Simulation summary

DFT-LDA predicts that GaBAs₂ (R3m) has a volume of 18 Å^3/atom.

PET-OMat-S (machine-learned potential) predicts that nickel (I4/mmm) has a volume of 11 Å^3/atom. Experimentally, Ni (Fm-3m) has a volume of 10.94 Å³/atom (293 K, diffraction).

DFT-LDA predicts that Sn2PtSe6 (P-3m1) (-2.4% uniaxial strain along [11-20]) has a volume of 23 Å^3/atom.

DFT (PBEsol) gives scandium aluminate (Cm) (-2.4% [100] uniaxial strain) a volume of 11 Å^3/atom. Measurements on unstrained ScAlO3 (Pnma) find a volume of 9.30 Å³/atom (diffraction).

DFT (PBE) predicts that anti-CdI2-type dititanium oxide (P3̄m1) has a volume of 12 Å^3/atom.

DFT (PBE) gives V₃W₆Co₃C₂ (Imm2) a volume of 13 Å^3/atom.

r2SCAN meta-GGA predicts that TiTaVN3 (Imm2) has a volume of 10 Å^3/atom.

DFT (PBEsol) gives Nb3TaO8 (C222) a volume of 12 Å^3/atom.